Simulation summary

DFT-PBEsol run on Al₅InSb₆ (space group P31m, trigonal) finished: lowest optical phonon at the zone centre (negative if imaginary) = 40.56 cm⁻¹
r2SCAN+D3(BJ)-ATM run on Hf₃RuN₂ (space group Cc, monoclinic) (remark: doubtful: it includes the strain energy of another functional's geometry) finished: energy of formation = -1.05 eV/atom
non-SCC DFTB (tight binding) run on α-quartz SiO₂, (0001) biaxial strain, ε = +2% finished: energy relative to the unstrained cell = 2.226 meV/atom, mean in-plane stress, positive in tension = 1.398 GPa
DFT-PBEsol run on TaSnSe4, sheet finished: work function = 5.54 eV
DFT-PBEsol run on orthorhombic perovskite NaZnF₃, biaxially strained by +3% in the (001) plane, cell otherwise fixed finished: calculated band gap = 3.55 eV
DFT-PBEsol run on Pb2TiSnO6 (space group I4mm), +0.8% biaxial strain in the (001) plane finished: hole mass (harmonic mean over directions) = 0.636 m_e, energy relative to the unstrained cell = 1.208 meV/atom, mean in-plane stress, positive in tension = 2.073 GPa
DFT-PBE run on zinc-blende AlAs (space group F-43m) finished: volume = 23.6 Å³/atom; vs measured: volume 22.67 Å³/atom (diffraction)
DFT-PBEsol run on Al₂O₃ (space group Pna2₁, orthorhombic), (001) biaxial strain, ε = -2% finished: hole mass (harmonic mean over directions) = 2.399 m_e, energy relative to the unstrained cell = 9.907 meV/atom, mean in-plane stress, positive in tension = -8.925 GPa
rev-vdW-DF2 run on Ge₄SSe₂Te (space group Pm, monoclinic), uniaxially strained by +1.5% along [100] finished: calculated band gap = 0.68 eV
rev-vdW-DF2 run on Al2B4N5As (space group Cm) (remark: doubtful: the cells may differ in a second way, such as a distortion that only some of them made, so their differences needn't come from the stated change) finished: volume = 9.4 Å³/atom
GFN1-xTB (tight binding) run on Mo2SSe3 (space group P-3m1) (remark: doubtful: it relaxed to a cell whose proportions differ from the given one's by over 8%) finished: calculated smallest direct gap = 1.137 eV
MACE-MPA-0 (machine-learned potential) run on BaPbZr₂O₆ (space group Pmm2, orthorhombic), (001) biaxial strain, ε = -3% finished: energy relative to the unstrained cell = 19.32 meV/atom, mean in-plane stress, positive in tension = -6.051 GPa